Calculated properties

Ga7AlTe2Se6 in P3m1, +2% uniaxial strain along [1-100]; MN12-SX; calculated bandgap 1.36 eV
RbIBr$_2$ in #166, ε = +2.4% along [0001], all other strain components zero; r²SCANh+SOC; calculated bandgap 2.68 eV
alpha-AgGaO2 in R-3m, +2.25% biaxial strain in the (0001) plane; TPSSh; calculated bandgap 1.43 eV; vs expt.: unstrained AgGaO2 (3-layer polytype, R-3m): band gap = 2.5 eV (powder, diffuse reflectance)
YLuN$_2$ in #164, +2.4% equibiaxial strain in (0001), other strain components zero; SCAN0; calculated bandgap 1.95 eV